{"compound": "AlGaN2", "space_group": "R3m", "system": "biaxial ε∥ = +2.4%, (0001) plane", "method": "PBEsol on HSE06 bands + SOC", "μn (directional avg., T = 300 K) [cm²/(V s)]": 1323, "300 K electron mobility averaged within the strain plane [cm²/(V s)]": 1418, "electron mobility μ⊥ (perpendicular to the strained plane, T = 300 K) [cm²/(V s)]": 1131, "one-third of the trace of the hole mobility tensor at 300 K [cm²/(V s)]": 34.99, "mean in-plane hole mobility at 300 K (plane of strain) [cm²/(V s)]": 34.72, "μp normal to the strained plane at 300 K [cm²/(V s)]": 35.53, "lab value": "Al0.5Ga0.5N (alloy, P63mc): electron mobility 33.6 cm²/(V s) (film, doped, 1.4e+18 carriers per cm³, 295 K, Hall mobility, van der Pauw Hall effect); Al0.5Ga0.5N (alloy, wurtzite, P63mc): hole mobility 2.7 cm²/(V s) (film, 2.2e+17 carriers per cm³, p-type, Mg-doped, on AlN/sapphire template)"}
{"compound": "CaSrS2", "space_group": "P4/mmm", "method": "PBEsol on HSE06 bands + SOC", "μn (directional avg., T = 300 K) [cm²/(V s)]": 52.81, "ab-plane electron mobility μe at T = 300 K [cm²/(V s)]": 52.85, "electron mobility (∥ c, 300 K) [cm²/(V s)]": 52.72, "300 K electron mobility averaged within the strain plane [cm²/(V s)]": 52.85, "electron mobility μ⊥ (perpendicular to the strained plane, T = 300 K) [cm²/(V s)]": 52.72}
{"compound": "zinc-blende BP", "space_group": "F-43m", "system": "biaxial ε∥ = -3.6%, (111) plane", "method": "PBEsol on HSE06 bands + SOC", "μn (directional avg., T = 300 K) [cm²/(V s)]": 590.0, "300 K electron mobility averaged within the strain plane [cm²/(V s)]": 429.9, "electron mobility μ⊥ (perpendicular to the strained plane, T = 300 K) [cm²/(V s)]": 910.1, "one-third of the trace of the hole mobility tensor at 300 K [cm²/(V s)]": 1780, "mean in-plane hole mobility at 300 K (plane of strain) [cm²/(V s)]": 2268, "μp normal to the strained plane at 300 K [cm²/(V s)]": 804.0, "lab value": "unstrained BP (sphalerite, F-43m): hole mobility 70 cm²/(V s) (300 K, low-temperature form); unstrained BP (zincblende, F-43m): electron mobility 40 cm²/(V s) (300 K, approximate)"}
{"compound": "Al2S2Se", "space_group": "Imm2", "method": "PBEsol on HSE06 bands + SOC", "μn (directional avg., T = 300 K) [cm²/(V s)]": 120.0, "one-third of the trace of the hole mobility tensor at 300 K [cm²/(V s)]": 18.87}
{"compound": "wurtzite InP", "space_group": "P6_3mc", "system": "biaxial ε∥ = -4.5%, (10-10) plane", "method": "PBEsol on HSE06 bands + SOC", "μn (directional avg., T = 300 K) [cm²/(V s)]": 678.0, "300 K electron mobility averaged within the strain plane [cm²/(V s)]": 492.3, "electron mobility μ⊥ (perpendicular to the strained plane, T = 300 K) [cm²/(V s)]": 1050, "one-third of the trace of the hole mobility tensor at 300 K [cm²/(V s)]": 281.4, "mean in-plane hole mobility at 300 K (plane of strain) [cm²/(V s)]": 367.4, "μp normal to the strained plane at 300 K [cm²/(V s)]": 109.5, "lab value": "unstrained InP (cubic, F-43m): hole mobility 150 cm²/(V s) (300 K); unstrained InP (phase not stated): electron mobility 4600 cm²/(V s) (single crystal, 298 K, typical bulk value)"}
{"compound": "Ge3Si", "space_group": "R3m", "system": "biaxial ε∥ = -1%, (0001) plane", "method": "PBEsol on HSE06 bands + SOC", "remark": "doubtful", "μn (directional avg., T = 300 K) [cm²/(V s)]": 912.7, "300 K electron mobility averaged within the strain plane [cm²/(V s)]": 749.1, "electron mobility μ⊥ (perpendicular to the strained plane, T = 300 K) [cm²/(V s)]": 1240, "one-third of the trace of the hole mobility tensor at 300 K [cm²/(V s)]": 4704, "mean in-plane hole mobility at 300 K (plane of strain) [cm²/(V s)]": 6448, "μp normal to the strained plane at 300 K [cm²/(V s)]": 1217, "lab value": "Si0.25Ge0.75 (alloy, Fd-3m): electron mobility 370 cm²/(V s) (2.9e+16 carriers per cm³)"}
{"compound": "InSc3N4", "space_group": "I4/mmm", "system": "at p = 6 GPa", "method": "PBEsol on HSE06 bands + SOC", "μn (directional avg., T = 300 K) [cm²/(V s)]": 461.8, "ab-plane electron mobility μe at T = 300 K [cm²/(V s)]": 649.1, "electron mobility (∥ c, 300 K) [cm²/(V s)]": 87.06, "one-third of the trace of the hole mobility tensor at 300 K [cm²/(V s)]": 171.5, "basal-plane μp at 300 K [cm²/(V s)]": 256.4, "out-of-plane (c-axis) hole mobility at 300 K [cm²/(V s)]": 1.651}
{"compound": "Ba2PdSe", "space_group": "R-3m", "method": "PBEsol on HSE06 bands + SOC", "μn (directional avg., T = 300 K) [cm²/(V s)]": 100.3, "ab-plane electron mobility μe at T = 300 K [cm²/(V s)]": 105.8, "electron mobility (∥ c, 300 K) [cm²/(V s)]": 89.37}
{"compound": "HfGeO4", "space_group": "Cmmm", "system": "biaxial ε∥ = +2%, (001) plane", "method": "PBEsol on HSE06 bands + SOC", "μn (directional avg., T = 300 K) [cm²/(V s)]": 199.8, "300 K electron mobility averaged within the strain plane [cm²/(V s)]": 169.1, "electron mobility μ⊥ (perpendicular to the strained plane, T = 300 K) [cm²/(V s)]": 261.2}
{"compound": "SnSi2", "space_group": "I-4m2", "system": "biaxial ε∥ = +1%, (001) plane", "method": "PBEsol on HSE06 bands + SOC", "remark": "doubtful", "μn (directional avg., T = 300 K) [cm²/(V s)]": 603.7, "300 K electron mobility averaged within the strain plane [cm²/(V s)]": 864.6, "electron mobility μ⊥ (perpendicular to the strained plane, T = 300 K) [cm²/(V s)]": 81.74, "μp normal to the strained plane at 300 K [cm²/(V s)]": 1727}
{"compound": "rock-salt CaSe", "space_group": "Fm-3m", "method": "PBEsol on HSE06 bands + SOC", "μn (directional avg., T = 300 K) [cm²/(V s)]": 67.22, "electron mobility μe in the loading direction at T = 300 K [cm²/(V s)]": 67.22, "electron mobility μe at 300 K averaged over directions normal to the stress axis [cm²/(V s)]": 67.22, "one-third of the trace of the hole mobility tensor at 300 K [cm²/(V s)]": 39.38, "hole mobility parallel to the applied stress at 300 K [cm²/(V s)]": 39.38, "300 K mobility of holes averaged over directions perpendicular to the stress [cm²/(V s)]": 39.38}
{"compound": "AlBNAs", "space_group": "Amm2", "method": "PBEsol on HSE06 bands + SOC", "μn (directional avg., T = 300 K) [cm²/(V s)]": 147.8, "one-third of the trace of the hole mobility tensor at 300 K [cm²/(V s)]": 100.4}
{"compound": "GaAlB2N4", "space_group": "R3m", "system": "-1% biaxial strain in the (0001) plane", "method": "PBEsol on HSE06 bands + SOC", "μn (directional avg., T = 300 K) [cm²/(V s)]": 248.5, "300 K electron mobility averaged within the strain plane [cm²/(V s)]": 214.3, "electron mobility μ⊥ (perpendicular to the strained plane, T = 300 K) [cm²/(V s)]": 316.9, "one-third of the trace of the hole mobility tensor at 300 K [cm²/(V s)]": 30.77, "mean in-plane hole mobility at 300 K (plane of strain) [cm²/(V s)]": 45.29, "μp normal to the strained plane at 300 K [cm²/(V s)]": 1.730}
{"compound": "SnMgS2", "space_group": "P3m1", "method": "PBEsol on HSE06 bands + SOC", "μn (directional avg., T = 300 K) [cm²/(V s)]": 26.38, "ab-plane electron mobility μe at T = 300 K [cm²/(V s)]": 28.99, "electron mobility (∥ c, 300 K) [cm²/(V s)]": 21.16, "one-third of the trace of the hole mobility tensor at 300 K [cm²/(V s)]": 17.14, "basal-plane μp at 300 K [cm²/(V s)]": 9.846, "out-of-plane (c-axis) hole mobility at 300 K [cm²/(V s)]": 31.72}
{"compound": "SnS", "space_group": "Pnma", "method": "PBEsol on HSE06 bands + SOC", "μn (directional avg., T = 300 K) [cm²/(V s)]": 308.1, "electron mobility μe in the loading direction at T = 300 K [cm²/(V s)]": 241.8, "electron mobility μe at 300 K averaged over directions normal to the stress axis [cm²/(V s)]": 341.2, "one-third of the trace of the hole mobility tensor at 300 K [cm²/(V s)]": 264.0, "hole mobility parallel to the applied stress at 300 K [cm²/(V s)]": 309.7, "300 K mobility of holes averaged over directions perpendicular to the stress [cm²/(V s)]": 241.2, "lab value": "electron mobility 8.3 cm²/(V s) (polycrystal, n-type, grain-boundary scattering present), hole mobility 90 cm²/(V s) (single crystal, 1e+18 carriers per cm³, 300 K, p-type)"}
{"compound": "SnPdZr", "space_group": "F-43m", "method": "PBEsol on HSE06 bands + SOC", "μn (directional avg., T = 300 K) [cm²/(V s)]": 242.4, "300 K electron mobility averaged within the strain plane [cm²/(V s)]": 242.4, "electron mobility μ⊥ (perpendicular to the strained plane, T = 300 K) [cm²/(V s)]": 242.4, "one-third of the trace of the hole mobility tensor at 300 K [cm²/(V s)]": 121.4, "mean in-plane hole mobility at 300 K (plane of strain) [cm²/(V s)]": 121.4, "μp normal to the strained plane at 300 K [cm²/(V s)]": 121.4}
{"compound": "InScN2", "space_group": "P3m1", "system": "uniaxial strain ε = -1.5% along [1-100]", "method": "PBEsol on HSE06 bands + SOC", "μn (directional avg., T = 300 K) [cm²/(V s)]": 699.5, "electron mobility μe in the loading direction at T = 300 K [cm²/(V s)]": 855.0, "electron mobility μe at 300 K averaged over directions normal to the stress axis [cm²/(V s)]": 621.8, "one-third of the trace of the hole mobility tensor at 300 K [cm²/(V s)]": 27.76, "hole mobility parallel to the applied stress at 300 K [cm²/(V s)]": 57.97, "300 K mobility of holes averaged over directions perpendicular to the stress [cm²/(V s)]": 12.65}
{"compound": "SiP", "space_group": "P-3m1", "method": "PBEsol on HSE06 bands + SOC", "μn (directional avg., T = 300 K) [cm²/(V s)]": 185.4, "ab-plane electron mobility μe at T = 300 K [cm²/(V s)]": 162.5, "electron mobility (∥ c, 300 K) [cm²/(V s)]": 231.2, "one-third of the trace of the hole mobility tensor at 300 K [cm²/(V s)]": 336.0, "basal-plane μp at 300 K [cm²/(V s)]": 178.0, "out-of-plane (c-axis) hole mobility at 300 K [cm²/(V s)]": 652.2}
{"compound": "SnCa2Se3", "space_group": "P-3m1", "method": "PBEsol on HSE06 bands + SOC", "μn (directional avg., T = 300 K) [cm²/(V s)]": 93.81, "ab-plane electron mobility μe at T = 300 K [cm²/(V s)]": 109.8, "electron mobility (∥ c, 300 K) [cm²/(V s)]": 61.75, "one-third of the trace of the hole mobility tensor at 300 K [cm²/(V s)]": 48.65, "basal-plane μp at 300 K [cm²/(V s)]": 36.70, "out-of-plane (c-axis) hole mobility at 300 K [cm²/(V s)]": 72.56}
{"compound": "Sc2InN3", "space_group": "Immm", "system": "+1% uniaxial strain along [100]", "method": "PBEsol on HSE06 bands + SOC", "μn (directional avg., T = 300 K) [cm²/(V s)]": 302.5, "electron mobility μe in the loading direction at T = 300 K [cm²/(V s)]": 328.0, "electron mobility μe at 300 K averaged over directions normal to the stress axis [cm²/(V s)]": 289.7, "one-third of the trace of the hole mobility tensor at 300 K [cm²/(V s)]": 144.4, "hole mobility parallel to the applied stress at 300 K [cm²/(V s)]": 112.7, "300 K mobility of holes averaged over directions perpendicular to the stress [cm²/(V s)]": 160.3}
{"compound": "Mg2CaN2", "space_group": "P-3m1", "system": "uniaxial strain ε = -2.25% along [0001]", "method": "PBEsol on HSE06 bands + SOC", "μn (directional avg., T = 300 K) [cm²/(V s)]": 384.4, "electron mobility μe in the loading direction at T = 300 K [cm²/(V s)]": 442.0, "electron mobility μe at 300 K averaged over directions normal to the stress axis [cm²/(V s)]": 355.5, "one-third of the trace of the hole mobility tensor at 300 K [cm²/(V s)]": 47.65, "hole mobility parallel to the applied stress at 300 K [cm²/(V s)]": 99.80, "300 K mobility of holes averaged over directions perpendicular to the stress [cm²/(V s)]": 21.58}
{"compound": "AlBN2", "space_group": "Pmc2_1", "method": "PBEsol on HSE06 bands + SOC", "μn (directional avg., T = 300 K) [cm²/(V s)]": 97.57, "300 K electron mobility averaged within the strain plane [cm²/(V s)]": 130.3, "electron mobility μ⊥ (perpendicular to the strained plane, T = 300 K) [cm²/(V s)]": 32.15, "one-third of the trace of the hole mobility tensor at 300 K [cm²/(V s)]": 56.59, "mean in-plane hole mobility at 300 K (plane of strain) [cm²/(V s)]": 73.27, "μp normal to the strained plane at 300 K [cm²/(V s)]": 23.23}
{"compound": "GaInN2", "space_group": "I-42d", "system": "biaxial ε∥ = -0.5%, (001) plane", "method": "PBEsol on HSE06 bands + SOC", "μn (directional avg., T = 300 K) [cm²/(V s)]": 2131, "300 K electron mobility averaged within the strain plane [cm²/(V s)]": 2183, "electron mobility μ⊥ (perpendicular to the strained plane, T = 300 K) [cm²/(V s)]": 2028, "one-third of the trace of the hole mobility tensor at 300 K [cm²/(V s)]": 62.27, "mean in-plane hole mobility at 300 K (plane of strain) [cm²/(V s)]": 61.16, "μp normal to the strained plane at 300 K [cm²/(V s)]": 64.49}
{"compound": "Al2PSb", "space_group": "R3m", "system": "biaxial ε∥ = +2.4%, (0001) plane", "method": "PBEsol on HSE06 bands + SOC", "μn (directional avg., T = 300 K) [cm²/(V s)]": 1535, "300 K electron mobility averaged within the strain plane [cm²/(V s)]": 1679, "one-third of the trace of the hole mobility tensor at 300 K [cm²/(V s)]": 555.6, "mean in-plane hole mobility at 300 K (plane of strain) [cm²/(V s)]": 769.3}